DFT results

compound; space group; case; method; volume [Å³ per atom]; measured
orthorhombic SnInAgZr; Pmmm, orthorhombic; -; PET-OMAD-S (machine-learned potential); 20.3; -
In4SnSb; P4/mmm; -; r²SCAN+SOC; 27.0; -
trigonal Sr₃OS₂; P-3m1, trigonal; -; PBEsol; 23.1; -
tetragonal Pd₃W; I4/mmm, tetragonal; 2.5 GPa; HSE06; 14.5; -
rhombohedral HgCaO₂; R-3m, rhombohedral; -; r2SCAN; 17.5; -
tetragonal Mg₃Ir₂Rh; P4/mmm, tetragonal; -; HSE06; 14.7; -
hexagonal Ag₃Au; P-6m2, hexagonal; -; PBEsol; 16.8; -
monoclinic BiSb₃Se₆; Pm, monoclinic; -; SCAN+rVV10; 27.7; -
monoclinic sodium ozonide; P2₁, monoclinic; [001] axis strained uniaxially by -0.5%; r²SCAN+rVV10; 12.6; unstrained NaO3 (Imm2): volume 13.33 Å³/atom (diffraction)
MgSiO3; Ibam; -; r2SCAN; 14.0; MgSiO3 (Pbca): volume 10.43 Å³/atom (diffraction)
Ge3Pb11; R3m; -; r2SCAN; 37.6; -
monoclinic indium sulfide; C2/m, monoclinic; -; r2SCAN; 23.2; In2S3 (R-3c): volume 21.83 Å³/atom (diffraction)
tetragonal ordered CuSn₀.₅Ge₀.₅Te₂; I-42m, tetragonal; -; r2SCAN; 30.8; -
rhombohedral Hg₃S₂Se; R3m, rhombohedral; -; LDA; 25.9; -
MgRh5; R32; -1.2% biaxial strain in the (0001) plane; HSE06; 13.6; -
hexagonal SnOsZr; P-62m, hexagonal; -; PBEsol; 18.9; -